Simulation summary

compound; space group; system; lab value; functional; remark; result
Al₃CuIr₂Ru₂; #119; -; -; DFT (PBE); -; DOS within ~0.4 eV of E_F 0.728 states/eV per atom
rock-salt ZrN; Fm-3m; -; shear modulus 160 GPa, Young's modulus 510 GPa (fcc), C11 471 GPa (295 K, neutron scattering), C12 88 GPa (rock salt), C44 138 GPa (295 K, neutron scattering); r2SCAN meta-GGA; -; "DOS within ~0.4 eV of E_F 0.322 states/eV per atom; G_H 159.4 GPa; Young's modulus E in the Hill approximation 398.1 GPa; C11 566.5 GPa; C12 113.0 GPa; C44 125.5 GPa"
Cr; Im-3m; V substituting for Cr, 12.5% V; -; DFT (PBE); doubtful; DOS within ~0.4 eV of E_F 0.659 states/eV per atom
EuGe2-type calcium disilicide; -; -; -; DFT (PBEsol); -; DOS within ~0.4 eV of E_F 0.208 states/eV per atom
filled skutterudite Fe₄LaP₁₂; -; -; -; rVV10; -; DOS within ~0.4 eV of E_F 0.308 states/eV per atom
Sr2RuSnO6; I4/m; Ga substituting for Ru, 1 in 4; -; DFT (PBEsol); doubtful; "DOS within ~0.4 eV of E_F 0.236 states/eV per atom; near-E_F spin polarization -81.78 %"
ZrNb3C4; R-3m; neutral B interstitial, 32-atom cell; -; DFT (PBE); -; DOS within ~0.4 eV of E_F 0.324 states/eV per atom
SnTaSe₄; #10; -; -; r²SCAN+rVV10; -; DOS within ~0.4 eV of E_F 0.322 states/eV per atom